DFT results

We ran r²SCAN on I4 In1 Rb3 (No. 65) and found that its volume per atom is 49 Å^3/atom.

We ran OFR2 on hcp gold (No. 194) (under uniaxial strain of +0.5% in the [11-20] direction) and found that its volume per atom is 17 Å^3/atom. As measured, unstrained Au (P63/mmc) has a volume of 17.77 Å³/atom (diffraction).

When As1 In2 O8 W1 (No. 65) is calculated with PBEsol, the volume per atom is 12 Å^3/atom.

When ordered In0.6Ga0.4P0.6As0.4 (No. 44) is calculated with r²SCAN, the volume per atom is 24 Å^3/atom.

When CuAu-I Ga0.5Al0.5As (ε_biax = -2.25% in the (100) plane) is calculated with LDA, the volume per atom is 22 Å^3/atom.

When rock-salt lanthanum monoselenide (No. 225) is calculated with PBEsol, the volume per atom is 27 Å^3/atom. Experiment gives it a volume of 27.82 Å³/atom (diffraction).

We ran AM05 on MoIr3 (P63/mmc) and found that its volume per atom is 14 Å^3/atom. In the lab, it shows a volume of 14.29 Å³/atom (diffraction).

We ran LDA on tetragonal KN3 (I4/mcm) (-1% uniaxial strain along [100]) and found that its volume per atom is 15 Å^3/atom. As measured, unstrained KN3 (I4/mcm) has a volume of 16.62 Å³/atom (diffraction).

We ran MS-PBEl on Nb1 Pd1 (No. 129) and found that its volume per atom is 16 Å^3/atom.

When Hf4 Mg3 Zr2 (No. 2) is calculated with PET-MAD-S 1.6 (machine-learned potential), the volume per atom is 23 Å^3/atom.

When Cd3 In1 Zn1 (No. 8) is calculated with PET-OMAD-S (machine-learned potential), the volume per atom is 22 Å^3/atom.

We ran vdW-DF3-opt2 on HfTi2Hg3 (P4/mmm) and found that its volume per atom is 19 Å^3/atom.